First-principles data

At the PBEsol level, MnTe (Cmc21) (+1.5% strain applied along the [010] axis) shows a calculated E_gap of 1.11 eV. When unstrained MnTe (P63/mmc) is measured, the band gap is 1.27 eV.
At the PBE+D3(BJ) level, NaCl-type LiI shows a calculated E_gap of 4.36 eV. Experiment gives LiI (Fm-3m) a band gap of 6.1 eV (NaCl structure).
At the HSE06 level, a sheet of SnS (+3.2% uniaxial strain along a shortest lattice vector) (remark: doubtful: the k-points may have missed a band edge, or a crossing of bands) shows a calculated E_gap of 1.62 eV.
At the TPSS level, Ba2CdHgSe4 (Pmn21) (lattice fixed to that of Ba2CdHgS4) shows a calculated E_gap of 1.12 eV.
At the PBEsol level, InCu7O4 (P2/m) (-1% strain applied along the [001] axis) shows a calculated E_gap of 0.00 eV.
At the HSE06@PBE level, ordered Mg0.5Zn0.5O (P3m1) shows a calculated E_gap of 3.46 eV. In the lab, Mg0.5Zn0.5O (alloy) shows a band gap of 4.5 eV (film).
According to PBE, ordered Mg0.75Zn0.25O (Pmmm) has a calculated E_gap of 2.79 eV.
According to PBE, NbTaMo2 (Fm-3m) has a calculated E_gap of 0.00 eV.
At the HSE06 level, ordered Sn0.2Si0.8C (P3m1) (-2% strain applied along the [1-100] axis) shows a calculated E_gap of 1.23 eV.
According to rev-vdW-DF2, ordered Sn0.5Si0.5O2 (Cmmm) has a calculated E_gap of 1.63 eV.
At the GW (G₀W₀@PBE) level, zinc-blende GaN (F-43m) (at p = 4 GPa) shows a calculated E_gap of 2.91 eV. When GaN (zincblende, F-43m) at ambient pressure is measured, the band gap is 3.24 eV (300 K, direct).
At the PBE+D3+SOC level, zinc-blende AlP shows a calculated E_gap of 1.54 eV. Experiment gives AlP (F-43m) a band gap of 2.5 eV (300 K).
According to rev-vdW-DF2, Sn4Si4C5Ge3 (P3m1) (+1.5% (10-10) biaxial strain) has a calculated E_gap of 0.00 eV.
According to MS2, ZnO (F-43m) has a calculated E_gap of 0.62 eV. In the lab, ZnO (F-43m) shows a band gap of 3.27 eV (zinc blende).
At the PBE level, Sn3Al (P-6m2) shows a calculated E_gap of 0.00 eV.
At the r²SCAN level, K2PdAs2 (Cmcm) shows a calculated E_gap of 0.92 eV.